Calculated properties

CaPt6B2 (space group P6/mmm), at 1.5 GPa by rMS-RPBEl → cell volume per atom 16.1 A^3/atom
hexagonal La2O2S (space group P-3m1), +1.5% biaxial strain in the (0001) plane by DFT (LDA) → cell volume per atom 19.3 A^3/atom [experimental value: unstrained La2O2S (P-3m1): volume 19.70 Å³/atom (diffraction)]
Pt4AgPdGe2 (space group Cm) by HSE12s+SOC → cell volume per atom 15.4 A^3/atom
Ni3Sn (space group P6_3/mmc) by SevenNet-0 (machine-learned potential) → cell volume per atom 12.9 A^3/atom [experimental value: volume 12.89 Å³/atom (diffraction)]
NbRe2S2Se4 (space group P3m1) by r2SCAN+D3(BJ) → cell volume per atom 20.7 A^3/atom
BaAg2AlSe4 (space group I222) by DFT-PBEsol → cell volume per atom 25.0 A^3/atom
Na2AlH5 (space group P4/mmm), +3.6% biaxial strain in the (110) plane by DFT (LDA) → cell volume per atom 11.7 A^3/atom
Ir3CuAl4 (space group P4/mmm) by SevenNet-l3i5 (machine-learned potential) (remark: doubtful: it relaxed to a cell whose proportions differ from the given one's by over 8%) → cell volume per atom 13.7 A^3/atom
VMo2 (space group I4/mmm) by DFT-r2SCAN → cell volume per atom 14.8 A^3/atom
L21 FeCo2Ga, at 4.5 GPa by DFT-r2SCAN → cell volume per atom 11.1 A^3/atom [experimental value: FeCo2Ga (Fm-3m) at ambient pressure: volume 11.80 Å³/atom (diffraction)]
C8H10N14O4 (space group P-1), -2% biaxial strain in the (001) plane by r2SCAN+D4 → cell volume per atom 9.4 A^3/atom [experimental value: unstrained C8H10N14O4 (P-1): volume 9.96 Å³/atom (150 K, diffraction)]
Hf2SiGe (space group Pmmm) by PET-OMAD-S (machine-learned potential) → cell volume per atom 17.7 A^3/atom